{"formula": "trigonal AlIr2O6", "sg": "#150", "case": "(10-10) face", "xc": "RPBE", "H adsorption energy (RPBE) [eV]": -1.20}
{"formula": "Cu2HgGeTe3Se", "sg": "Cm", "case": "(021) surface", "xc": "r2SCAN+rVV10", "surface energy [J m⁻²]": 0.49}
{"formula": "monoclinic LaAc4Pt4", "sg": "#12", "case": "(101) face", "xc": "r2SCAN", "surface energy [J m⁻²]": 0.68}
{"formula": "hexagonal YHTe", "sg": "#187", "xc": "r2SCAN", "shear modulus [GPa]": 55, "Young's modulus [GPa]": 131}
{"formula": "tetragonal Mg4Cu", "sg": "#127", "xc": "r2SCAN", "bulk modulus B0 [GPa]": 46}
{"formula": "defect chalcopyrite HgGa2Se4", "sg": "#82", "xc": "r2SCAN", "E_f [eV/atom]": -0.61}
{"formula": "tetragonal Ac2InTe", "sg": "#123", "case": "(001) face", "xc": "r2SCAN", "surface energy [J m⁻²]": 0.53}
{"formula": "tetragonal CsLiCl2", "sg": "#129", "xc": "DD-r2SCANH with spin-orbit coupling", "calculated band gap [eV]": 8.54}
{"formula": "tetragonal PrHfPt", "sg": "#129", "xc": "r2SCAN", "elongation of the Wulff shape": 1, "flatness of the equilibrium crystal habit": 1.38, "Wulff area ratio A_{hkl}/A_total for the dominant form [%]": 38.7, "mean surface energy of the equilibrium morphology [J m⁻²]": 1.33, "nanoparticle formation energy (size 5 nm) [eV/atom]": -0.649, "degree of sphericity of the equilibrium crystal habit": 0.92}
{"formula": "AgBO2", "sg": "Cc", "case": "Zn on B's site", "xc": "the study of a defect (r2SCAN, against HSE06's band edges)", "E_form (mid-gap Fermi level, growth conditions favoring the defect) [eV]": 0.60, "mid-gap defect formation energy minimised over sites and allowed chemical potentials [eV]": 0.60}
{"formula": "orthorhombic LaSnGe", "sg": "#63", "xc": "r2SCAN", "atomic volume [Å³/atom]": 27.5}
{"formula": "hexagonal ZrRuP", "case": "(20-21) face", "xc": "r2SCAN", "workfunction [eV]": 3.90}
{"formula": "monoclinic KNd(SO4)2", "sg": "#12", "lab value": "KNd(SO4)2 (P-1): volume 13.70 Å³/atom (diffraction)", "xc": "r2SCAN", "atomic volume [Å³/atom]": 13.6}
{"formula": "orthorhombic PtGeS", "sg": "#29", "case": "temperature: 300", "xc": "HSE06", "κph at 300 K along the most thermally conductive direction, from the BTE at the HSE06 level [W m⁻¹ K⁻¹]": 31.20, "Tr(κL)/3 of the isotope-pure crystal at 300 K from the phonon Boltzmann equation with HSE06 [W m⁻¹ K⁻¹]": 29.23, "relative contribution of four-phonon processes to the scattering of heat-carrying modes at 300 K, from the Boltzmann transport equation with HSE06 [%]": 3.0, "phonon mean free path at 50% cumulative lattice thermal conductivity at 300 K (BTE, HSE06) [nm]": 173.4, "phonon thermal conductivity along a at 300 K from the BTE with HSE06 force constants [W m⁻¹ K⁻¹]": 28.56, "b-axis lattice thermal conductivity at 300 K (HSE06, phonon BTE) [W m⁻¹ K⁻¹]": 24.18}
{"formula": "rhombohedral Ba2NiRh", "sg": "#160", "xc": "a calculation of the electrons' pair interaction (RPA screening on LDA's bands, with Morel-Anderson retardation)", "renormalized Coulomb parameter μ* at a phonon frequency of 25 meV": 0.13}
{"formula": "SnO2", "sg": "Pbcn", "lab value": "SnO2 (rutile, P42/mnm): band gap 3.5 eV", "xc": "HSE06", "calculated band gap [eV]": 3.02}
{"formula": "orthorhombic BaNb2O6", "sg": "#51", "lab value": "BaNb2O6 (orthorhombic): density 5.44 g/cm³ (298 K)", "xc": "r2SCAN", "D_calc [g/cc]": 5.48, "decomposition energy (negative if stable) [meV atom⁻¹]": 36, "cohesive energy (E_coh) [eV/atom]": 6.61}
{"formula": "monoclinic Na2BeB2O5", "sg": "#15", "lab value": "volume 10.51 Å³/atom (293 K, diffraction)", "xc": "r2SCAN", "atomic volume [Å³/atom]": 10.3}
{"formula": "Sc2HfN3", "sg": "Immm", "case": "(105) surface", "xc": "r2SCAN", "workfunction [eV]": 1.77}
{"formula": "wurtzite-derived ZnSiN2", "xc": "DD-RSH-CAM", "bandgap calculated with the DD-RSH-CAM functional [eV]": 5.52}
{"formula": "Ir2Al3", "sg": "Immm", "case": "(001) surface", "xc": "r2SCAN", "workfunction [eV]": 3.13}
{"formula": "monoclinic Cd2GaBi5", "sg": "#8", "case": "(20-1) face", "xc": "r2SCAN+rVV10", "surface energy [J m⁻²]": 0.37}
{"formula": "Bi3Ir3O11", "sg": "Pn-3", "xc": "r2SCAN", "E_f [eV/atom]": -1.10}
{"formula": "triclinic KZr12Te16", "sg": "#2", "xc": "r2SCAN", "shear modulus [GPa]": 29, "Young's modulus [GPa]": 72}